Calculated properties

Crystal	Symmetry	System	Functional	Remark	Calculated smallest direct gap [eV]	experiment
Ga2TeSe	P-6m2	-1% uniaxial strain along [1-100]	r2SCAN+rVV10	-	0.561	GaTe0.5Se0.5 (alloy, monoclinic, C2/m): band gap = 1.8 eV (nanostructure, photoluminescence)
PF₅	I4/m, #87	-	HSE06@PBE	-	8.569	-
ordered SnS₀.₂₅Se₀.₃₇₅Te₀.₃₇₅	Pmm2, #25	-	r2SCAN meta-GGA	doubtful: the gap is so narrow that the bands may be crossed or inverted	0.301	-
PbCdS₂	Cm, #8	on the lattice of PbCdSe2	rev-vdW-DF2	doubtful: a control may not isolate what it is meant to, or may not be quite as described	1.534	-
Te-I	-	+0.8% uniaxial strain along [1-100]	revPBE	-	0.288	unstrained Te (hexagonal, P3121): band gap = 0.33 eV
InGa2P3	I-4m2	+2.25% shear strain between [100] and [001]	HSE06@PBE	-	1.972	-
wurtzite GaP	-	-	DFT (PBEsol)	-	1.267	GaP (P63mc): band gap = 2.19 eV (nanostructure, film, 10 K, photoluminescence excitation)
α-PtO₂	P6₃mc, #186	-2% uniaxial strain along [1-100]	HSE06@PBE	-	3.440	-